Compound & Space group & System & Theory & Remark & Result & lab value \\
\hline
Pb$_{2}$(VO)$_{3}$(SeO$_{3}$)$_{5}$ & Pnma, #62 & - & B3LYP & in its own antiferromagnetic order & net spin moment 0.00 μ_B/atom & - \\
cubic perovskite thallium manganese chloride & Pm-3m, #221 & - & r2SCANh & - & E$_{form}$ -1.54 eV per atom & - \\
wurtzite magnesium telluride & - & - & r2SCAN0 & - & computed smallest direct gap 4.39 eV & band gap = 3.49 eV (β, wurtzite, direct) \\
PrLuSe$_{3}$ & Cmcm, #63 & - & r2SCAN+rVV10 & - & E$_{form}$ -2.18 eV per atom & - \\
theta-Fe$_{4}$Al$_{13}$ & C2/m, #12 & - & vdW-DF2 & - & E$_{form}$ -0.34 eV per atom & - \\
Tl$_{2}$TeI$_{6}$ & P2$_{1}$/c, #14 & - & DFT (LDA) & - & atomic volume 36.6 Å^3/atom & volume = 40.12 Å³/atom (diffraction) \\
LiV3O8 & P21/m & - & r2SCAN+D3 & - & E$_{form}$ -2.50 eV per atom & - \\
GdSi (gadolinium monosilicide) & Pnma, #62 & - & rVV10 & - & atomic volume 22.5 Å^3/atom & volume = 22.12 Å³/atom (diffraction) \\
SnP2S6 & R3 & on the r2SCAN+rVV10 structure & hybrid DFT (HSE06) & - & computed VBM–CBM gap 2.17 eV & band gap = 2.3 eV (layered rhombohedral R3, single crystal, UV-Vis-NIR transmission) \\
stannite-type CZTSe & - & - & vdW-DF3-opt2 & the same as without the splitting, since it is a metal in vdW-DF3-opt2 & highest phonon frequency as q → 0 including the nonanalytic term 218 cm^-1 & - \\
tellurobismuthite (bismuth telluride) & - & - & BEEF-vdW & - & C$_{33}$ 6.7 GPa; C$_{44}$ 6.6 GPa; C$_{66}$ 19.2 GPa & C33 = 47.68 GPa (single crystal, 300 K), C44 = 27.38 GPa (single crystal, 300 K, sound velocity), C66 = 23.35 GPa (single crystal, 300 K, sound velocity) \\
hcp Y & P63/mmc & - & rVV10 & - & spin magnetic moment μ$_{S}$ on the yttrium atom 0.00 μB & - \\